DFT results

When CsIrTe2 (space group P6_3/mmc) is calculated with r2SCAN, the lattice constant a is 4.157 Å, the lattice constant c is 16.54 Å, the density is 7.786 g/cm³ and the mean distance to the nearest neighbour is 2.970 Å.
We ran HSE06 on ordered Sc0.625Al0.375N (space group P4mm) and found that its lattice constant a is 4.381 Å, its lattice constant c is 8.579 Å, its density is 4.213 g/cm³ and its mean distance to the nearest neighbour is 2.061 Å.
We ran r2SCAN on K2NaTa3O9 (space group P-3m1) and found that its lattice constant a is 5.623 Å, its lattice constant c is 6.882 Å, its density is 6.944 g/cm³ and its mean distance to the nearest neighbour is 2.150 Å.
When Ba2RuRhGe2 (space group P-4m2) is calculated with PBEsol, the lattice constant a is 4.291 Å, the lattice constant c is 8.304 Å, the density is 6.775 g/cm³, the mean distance to the nearest neighbour is 2.749 Å, the shortest distance from Ru to its first shell of neighbours is 2.466 Å and the longest distance from Ru to its first shell of neighbours is 2.466 Å.
We ran r2SCAN+D3(BJ) on ordered GaSe0.75S0.25 (space group P6_3mc) ((0001)-plane biaxial strain: -2.4%) and found that its lattice constant a is 3.623 Å, its lattice constant c is 32.32 Å, its density is 4.952 g/cm³, its mean distance to the nearest neighbour is 2.399 Å, its shortest distance from Ga to its first shell of neighbours is 2.340 Å and its longest distance from Ga to its first shell of neighbours is 2.430 Å.
When TeO3 (space group R-3c) is calculated with r2SCAN, the lattice constant a is 4.936 Å, the lattice constant c is 13.06 Å, the density is 6.349 g/cm³, the mean distance to the nearest neighbour is 1.914 Å, the shortest distance from Te to its first shell of neighbours is 1.914 Å and the longest distance from Te to its first shell of neighbours is 1.914 Å. Measurements on it find a = 4.896, c = 13.022 Å (diffraction) and a density of 5.07 g/cm³.
When In2Ga5N4As3 (space group Cm) is calculated with r2SCAN, the lattice constant a is 15.71 Å, the lattice constant b is 3.603 Å, the lattice constant c is 8.885 Å, the density is 6.096 g/cm³, the mean distance to the nearest neighbour is 2.096 Å and the β of the conventional cell is 111.4 °.
When PbSi3CGe3 (space group Amm2) is calculated with r2SCAN, the lattice constant a is 3.679 Å, the lattice constant b is 8.295 Å, the lattice constant c is 10.09 Å, the density is 5.621 g/cm³, the mean distance to the nearest neighbour is 2.248 Å and the shortest distance from Si to its first shell of neighbours is 1.948 Å.